r²SCAN gives Ba3Mg2As4 in C2/m a cell length a of 17.21 Å, a b of 4.582 Å, a cell parameter along the c axis of 7.342 Å, a ρ_calc of 4.715 g/cm^3, a mean distance to the closest neighbouring atom of 2.861 Å and a β (conventional cell) of 112.3 deg.

r²SCAN predicts that MgNi2Al in P4/mmm has a cell length a of 2.883 Å, a cell parameter along the c axis of 6.127 Å, a ρ_calc of 5.501 g/cm^3, a mean distance to the closest neighbouring atom of 2.504 Å, a d_min(Mg–first shell) of 2.651 Å and a maximum first-shell bond length around magnesium of 3.063 Å.

HSE06+D3 predicts that HfZrS3Se in Pm (uniaxially strained by -1% along [001]) has a cell length a of 6.120 Å, a b of 3.677 Å, a cell parameter along the c axis of 6.282 Å, a ρ_calc of 5.225 g/cm^3, a mean distance to the closest neighbouring atom of 2.552 Å and a d_min(S–first shell) of 2.522 Å.

r2SCAN+D3(BJ) gives Ga2TeS in R3m (at 4 GPa) a cell length a of 3.767 Å, a cell parameter along the c axis of 22.92 Å, a ρ_calc of 5.289 g/cm^3, a mean distance to the closest neighbouring atom of 2.424 Å, a d_min(S–first shell) of 2.377 Å and a maximum first-shell bond length around sulfur of 2.377 Å.

GGA-PBEsol gives aluminum diboride in P6/mmm a cell length a of 3.000 Å, a cell parameter along the c axis of 3.266 Å, a ρ_calc of 3.170 g/cm^3 and a mean distance to the closest neighbouring atom of 1.948 Å. As measured, it has a = 3, c = 3.24 Å (hexagonal) and a density of 3.19 g/cm³ (298 K).

r²SCAN predicts that ZrCu2Ga in Fm-3m (uniaxially strained by -2.25% along [111]) has a cell length a of 6.162 Å, a ρ_calc of 8.180 g/cm^3, a mean distance to the closest neighbouring atom of 2.599 Å, a d_min(Zr–first shell) of 2.650 Å, a maximum first-shell bond length around zirconium of 2.675 Å and a mean transverse normal strain of 0.679 %.

r²SCAN predicts that V2Pt3Zn in P4/mmm (uniaxially strained by -1.5% along [001]) has a cell length a of 2.741 Å, a cell parameter along the c axis of 11.17 Å, a ρ_calc of 14.90 g/cm^3, a mean distance to the closest neighbouring atom of 2.672 Å, a d_min(Pt–first shell) of 2.657 Å and a maximum first-shell bond length around platinum of 2.741 Å.

HSE06+D3 gives TlHSe in P-1 a cell length a of 4.143 Å, a b of 4.144 Å, a cell parameter along the c axis of 10.53 Å, a ρ_calc of 6.035 g/cm^3, a mean distance to the closest neighbouring atom of 2.054 Å and an average bond length from Se to its 9 closest atoms of 3.260 Å.

r²SCAN gives Ca2Au2PSb in P3m1 (at p = 1 GPa) a cell length a of 4.462 Å, a cell parameter along the c axis of 7.953 Å, a ρ_calc of 7.591 g/cm^3, a mean distance to the closest neighbouring atom of 2.778 Å, a d_min(P–first shell) of 2.579 Å and a maximum first-shell bond length around phosphorus of 2.579 Å.

r²SCAN gives MgCd2HgS4 in I-42m (+1% (001) biaxial strain) a cell length a of 5.884 Å, a cell parameter along the c axis of 11.52 Å, a ρ_calc of 4.812 g/cm^3, a mean distance to the closest neighbouring atom of 2.492 Å, a d_min(Hg–first shell) of 2.578 Å and a maximum first-shell bond length around mercury of 2.578 Å.

r2SCAN+D3(BJ) gives TiZrSnS6 in Cm (-0.8% (001) biaxial strain) a cell length a of 13.08 Å, a b of 3.553 Å, a cell parameter along the c axis of 8.696 Å, a ρ_calc of 3.834 g/cm^3, a mean distance to the closest neighbouring atom of 2.468 Å and a d_min(Sn–first shell) of 2.519 Å.

r²SCAN gives Ge2Sn4SiC in Amm2 (uniaxially strained by -1.6% along [100]) a cell length a of 4.059 Å, a b of 8.271 Å, a cell parameter along the c axis of 11.88 Å, a ρ_calc of 5.499 g/cm^3, a mean distance to the closest neighbouring atom of 2.332 Å and a d_min(Ge–first shell) of 2.074 Å.

r²SCAN predicts that FeScF6 in R-3 (remark: doubtful: two programs disagree under PBEsol) has a cell length a of 5.317 Å.

r²SCAN predicts that barium antimonate in P4/mmm (+1% (001) biaxial strain) has a cell length a of 3.987 Å, a cell parameter along the c axis of 8.026 Å, a ρ_calc of 6.206 g/cm^3, a mean distance to the closest neighbouring atom of 2.063 Å, a d_min(Sb–first shell) of 1.889 Å and a maximum first-shell bond length around antimony of 2.124 Å.

GGA-PBEsol predicts that Pd5Pb in R32 has a cell length a of 4.849 Å, a cell parameter along the c axis of 13.94 Å, a ρ_calc of 12.97 g/cm^3 and a mean distance to the closest neighbouring atom of 2.783 Å.

r²SCAN gives Al3PSb2 in I-4m2 (-1.5% (001) biaxial strain) a cell length a of 4.140 Å, a cell parameter along the c axis of 18.07 Å, a ρ_calc of 3.812 g/cm^3, a mean distance to the closest neighbouring atom of 2.531 Å, a d_min(Al–first shell) of 2.436 Å and a maximum first-shell bond length around aluminum of 2.628 Å.

r²SCAN predicts that CsZnP in P-6m2 has a cell length a of 4.095 Å, a cell parameter along the c axis of 5.836 Å, a ρ_calc of 4.492 g/cm^3 and a mean distance to the closest neighbouring atom of 2.828 Å.

rVV10 gives gallium monochloride in Cmcm (uniaxially strained by +1.6% along [001]) a cell length a of 3.819 Å, a cell parameter along the c axis of 4.860 Å, a ρ_calc of 3.398 g/cm^3, a mean distance to the closest neighbouring atom of 2.470 Å, a d_min(Cl–first shell) of 2.470 Å and a maximum first-shell bond length around chlorine of 2.470 Å.

r²SCAN predicts that B5P3Sb2 in R3m (+3% (0001) biaxial strain) has a cell length a of 3.525 Å, a cell parameter along the c axis of 41.70 Å, a ρ_calc of 4.335 g/cm^3, a mean distance to the closest neighbouring atom of 2.043 Å, a d_min(Sb–first shell) of 2.193 Å and a maximum first-shell bond length around antimony of 2.291 Å.

GGA-PBEsol predicts that Ag2AsS3 in Imm2 (-1.5% (100) biaxial strain) has a cell length a of 4.439 Å, a b of 11.26 Å, a cell parameter along the c axis of 5.056 Å, a ρ_calc of 5.082 g/cm^3, a mean distance to the closest neighbouring atom of 2.335 Å and a d_min(As–first shell) of 2.227 Å.

r²SCAN gives Rh3Si2 in C2/m a cell length a of 6.869 Å, a b of 3.967 Å, a cell parameter along the c axis of 5.059 Å, a ρ_calc of 8.792 g/cm^3, a mean distance to the closest neighbouring atom of 2.403 Å and an average bond length from Rh to its 11 closest atoms of 2.660 Å.

r²SCAN gives chalcopyrite ZnGeP2 in I-42d (-0.5% biaxial strain in the (110) plane) a cell length a of 5.440 Å, a cell parameter along the c axis of 10.68 Å, a ρ_calc of 4.203 g/cm^3, a mean distance to the closest neighbouring atom of 2.332 Å, a d_min(Zn–first shell) of 2.351 Å and a maximum first-shell bond length around zinc of 2.357 Å. Measurements on unstrained ZnGeP2 (I-42d) find a = 5.465 Å. Measurements on unstrained ZnGeP2 (chalcopyrite, I-42d) find a density of 4.17 g/cm³.

GGA-PBEsol predicts that InAlS2 in I4/mcm has a cell length a of 7.789 Å, a cell parameter along the c axis of 5.828 Å, a ρ_calc of 3.868 g/cm^3 and a mean distance to the closest neighbouring atom of 2.425 Å.

r²SCAN gives MgCd3ZnTe5 in R3m a cell length a of 4.558 Å, a cell parameter along the c axis of 56.01 Å, a ρ_calc of 5.264 g/cm^3 and a mean distance to the closest neighbouring atom of 2.770 Å.

r²SCAN gives TaMo5 in Cmmm (at p = 10 GPa) a cell length a of 4.431 Å, a b of 9.407 Å, a cell parameter along the c axis of 4.437 Å, a ρ_calc of 11.86 g/cm^3, a mean distance to the closest neighbouring atom of 2.704 Å and a d_min(Mo–first shell) of 2.691 Å.

r²SCAN predicts that CdBe7S5Se3 in P3m1 has a cell length a of 3.590 Å, a cell parameter along the c axis of 23.87 Å, a ρ_calc of 3.569 g/cm^3, a mean distance to the closest neighbouring atom of 2.160 Å, a d_min(Be–first shell) of 2.083 Å and a maximum first-shell bond length around beryllium of 2.227 Å.

r²SCAN gives Ta2NbRu6Pt3 in C2/m (at p = 6 GPa) a cell length a of 9.411 Å, a b of 5.507 Å, a cell parameter along the c axis of 6.702 Å, a ρ_calc of 15.74 g/cm^3, a mean distance to the closest neighbouring atom of 2.725 Å and a d_min(Nb–first shell) of 2.726 Å.

r²SCAN predicts that Ca2CdAs2 in Cmc21 has a cell length a of 4.308 Å, a b of 16.42 Å, a cell parameter along the c axis of 7.205 Å, a ρ_calc of 4.463 g/cm^3, a mean distance to the closest neighbouring atom of 2.791 Å and an average bond length from Cd to its 4 closest atoms of 2.718 Å. Measurements on it find a = 4.316, b = 16.506, c = 7.142 Å (single crystal, single-crystal X-ray diffraction, on the paper's own axes).

r²SCAN predicts that scandium(III) telluride in P21/m has a cell length a of 7.264 Å, a b of 4.142 Å, a cell parameter along the c axis of 10.46 Å, a ρ_calc of 5.119 g/cm^3, a mean distance to the closest neighbouring atom of 2.882 Å and a β (conventional cell) of 103.0 deg. When Sc2Te3 (phase not stated) is measured, the density is 5.29 g/cm³.

r²SCAN gives Mg3Pt2PdGa3 in P-62m a cell length a of 6.854 Å, a cell parameter along the c axis of 3.717 Å, a ρ_calc of 8.551 g/cm^3 and a mean distance to the closest neighbouring atom of 2.633 Å.

GGA-PBEsol gives Sr2HfZrP4 in P2/m a cell length a of 6.695 Å, a b of 3.860 Å, a cell parameter along the c axis of 7.167 Å, a ρ_calc of 5.365 g/cm^3, a mean distance to the closest neighbouring atom of 2.729 Å and a β (conventional cell) of 108.1 deg.

r²SCAN predicts that Ag2HgSiS2Se2 in C2 has a cell length a of 13.01 Å, a b of 5.686 Å, a cell parameter along the c axis of 5.723 Å, a ρ_calc of 5.788 g/cm^3, a mean distance to the closest neighbouring atom of 2.331 Å and a β (conventional cell) of 115.4 deg.